tetragonal silver gallium ditelluride (space group I-42d) by LAK -> a-axis length 6.537 angstrom, c 12.317 angstrom [lab value: a = 6.29, c = 11.95 Å (experiment)]
NiWO4 (space group P2/c) by r2SCAN+rVV10, corrected for spin-orbit coupling -> computed VBM–CBM gap 2.12 eV [lab value: optical gap = 3.0 eV (from a Tauc plot that assumes an indirect gap, at room temperature, by optical absorption, on a platelet of compacted powder)]
orthorhombic SnSr2S3F2 (space group Pnma) by revPBE -> a-axis length 6.090 angstrom, unit-cell edge length b 19.303 angstrom, c 6.142 angstrom [lab value: a = 5.936, b = 18.842, c = 5.949 Å (diffraction, on the paper's own axes)]
trigonal ZnMn2As2 (space group P-3m1) by revPBE+D3 (remark: D3 may have made this false) -> spin magnetic moment of Mn 3.37 μB
hexagonal holmium manganite (space group P63cm) by rVV10 -> volume 12.6 Å³ per atom [lab value: volume = 12.43 Å³/atom (diffraction)]
chalcopyrite zinc germanium diarsenide by rev-vdW-DF2 -> a-axis length 5.713 angstrom, c 11.293 angstrom [lab value: a = 5.67 Å (chalcopyrite, X-ray diffraction)]
monoclinic manganese thiophosphate (space group C2/m), on the r2SCAN+rVV10 structure by G₀W₀@r2SCAN -> computed minimum direct energy gap 3.19 eV [lab value: band gap = 2.94 eV (layered MPS3 structure, 5 K, optical)]
cubic zinc cobaltite (space group Fd-3m) by optB86b-vdW -> a-axis length 8.094 angstrom [lab value: a = 8.06 Å (spinel)]
cotunnite-type SnCl2 (space group Pnma) by RPBE (remark: it relaxed far from the starting structure) -> computed VBM–CBM gap 3.14 eV [lab value: band gap = 3.9 eV]
rock-salt SrTe (space group Fm-3m) by vdW-DF2 -> G (polycrystalline average) 20.2 GPa, polycrystalline elastic modulus E 49.9 GPa, aggregate Poisson's ratio 0.233, single-crystal elastic constant C11 71.6 GPa, single-crystal elastic constant C12 10.9 GPa, single-crystal elastic constant C13 10.9 GPa
orthorhombic NiYGe3 (space group Cmmm) by vdW-DF2 -> enthalpy of formation -0.40 eV per atom
orthorhombic dilithium metasilicate (space group Cmc21) by optB86b-vdW -> volume 9.9 Å³ per atom [lab value: volume = 9.84 Å³/atom (diffraction)]